First-principles data

PBE+D3(BJ) run on WSSe in R3m, No. 160 finished: volume per atom = 18.5 A^3/atom
SevenNet-0 (machine-learned potential) run on iridium vanadium oxide IrVO3 in R3c, No. 161 (remark: not the ground state) finished: volume per atom = 10.8 A^3/atom
SevenNet-l3i5 (machine-learned potential) run on orthorhombic-I hafnium(IV) oxide finished: volume per atom = 11.7 A^3/atom [lab value: volume 11.04 Å³/atom (diffraction)]
DFT (r2SCAN) run on VTiCN in Cm finished: volume per atom = 9.3 A^3/atom
MACE-MPA-0 (machine-learned potential) run on silver gallate in P3m1, No. 156 finished: volume per atom = 13.9 A^3/atom [lab value: AgGaO2 (Pna21): volume 13.59 Å³/atom (293 K, diffraction)]
rev-vdW-DF2 run on 3R-moly disulfide, -0.75% biaxial strain in the (0001) plane finished: volume per atom = 17.7 A^3/atom [lab value: unstrained MoS2 (R3m): volume 17.61 Å³/atom (diffraction)]
SevenNet-l3i5 (machine-learned potential) run on HfRhGe in P-62m finished: volume per atom = 16.7 A^3/atom
DFT (PBE) run on TaNbP2 in Imm2, +1% uniaxial strain along [010] finished: volume per atom = 16.0 A^3/atom
DFT (r2SCAN) run on GeSi7C8 in R3m, No. 160, -0.8% biaxial strain in the (0001) plane finished: volume per atom = 10.4 A^3/atom
DFT (PBE) run on InGaAsSb in R3m, No. 160, -3% biaxial strain in the (0001) plane finished: volume per atom = 28.8 A^3/atom
PET-OMat-S (machine-learned potential) run on TaVMoO8 in Cm, -2% uniaxial strain along [001] finished: volume per atom = 13.6 A^3/atom
DFT (LDA) run on AgIn in P-6m2, -1% uniaxial strain along [11-20] finished: volume per atom = 19.3 A^3/atom
DFT (PBE) run on cadmium zinc selenide CdZn3Se4 in Cm, No. 8, at 12 GPa finished: volume per atom = 21.4 A^3/atom
revTPSS run on CsCl-type RuSi in Pm-3m finished: volume per atom = 12.3 A^3/atom
PET-MAD-S 1.6 (machine-learned potential) run on Ti2CoAl3 intermetallic in P4mm, No. 99 (remark: doubtful: it relaxed to a cell whose proportions differ from the given one's by over 8%) finished: volume per atom = 14.6 A^3/atom
DFT (PBE) run on PtPbCSn in P3m1, No. 156, at 12 GPa finished: volume per atom = 18.9 A^3/atom
r2SCAN+D3(BJ)-ATM run on rock-salt MgS in Fm-3m finished: volume per atom = 17.4 A^3/atom [lab value: volume 17.61 Å³/atom (diffraction)]
PBE+D3(BJ) run on niobium tungsten selenide NbW3Se8 in Imm2, No. 44, +2% biaxial strain in the (010) plane finished: volume per atom = 20.8 A^3/atom
DFT (PBEsol) run on ruthenium cobalt silicide RuCo3Si4 in R3, No. 146 finished: volume per atom = 11.2 A^3/atom
SCAN run on TiSi in Cmmm, +1% biaxial strain in the (001) plane finished: volume per atom = 14.7 A^3/atom
DFT (PBEsol) run on LuLaTa2O8 in P2 finished: volume per atom = 12.6 A^3/atom
DFT (PBEsol) run on Ti3AlC2 in P63/mmc finished: volume per atom = 12.4 A^3/atom
PET-OMat-S (machine-learned potential) run on BeO in F-43m, -0.8% biaxial strain in the (111) plane finished: volume per atom = 7.0 A^3/atom [lab value: unstrained BeO (P63mc): volume 6.90 Å³/atom (diffraction)]
rev-vdW-DF2 run on V2Mo2SSe7 in P3m1, No. 156 finished: volume per atom = 19.9 A^3/atom
DFT (PBE) run on Mg4As2S in P-6m2, P-6m2 order with 50% unlike pairs finished: volume per atom = 27.5 A^3/atom
PET-OMat-S (machine-learned potential) run on 4H-carborundum in P63mc, No. 186, at 3 GPa finished: volume per atom = 10.3 A^3/atom [lab value: SiC (R3m) at ambient pressure: volume 10.33 Å³/atom (diffraction)]
DFT (PBE) run on CdZnSeTe in Pm, No. 6 finished: volume per atom = 29.6 A^3/atom
EAM (force field) run on AgAl in Pmmn (remark: doubtful: it relaxed to a cell whose proportions differ from the given one's by over 8%) finished: volume per atom = 16.7 A^3/atom [lab value: AgAl (R-3m): volume 17.18 Å³/atom (diffraction)]
DFT (PBEsol) run on Ru9Rh intermetallic in P-6m2, No. 187, +1.2% biaxial strain in the (0001) plane finished: volume per atom = 13.6 A^3/atom
GFN1-xTB (tight binding) run on Ge3Sn in Fm-3m, No. 225 finished: volume per atom = 18.2 A^3/atom
DFT (r2SCAN) run on AuCuSn2 intermetallic in P3m1, No. 156, -1% uniaxial strain along [0001] finished: volume per atom = 20.7 A^3/atom
CHGNet 0.3.0+D3(BJ) (machine-learned potential) run on Sr2HfSnO6 in P4/m, at 4 GPa finished: volume per atom = 13.3 A^3/atom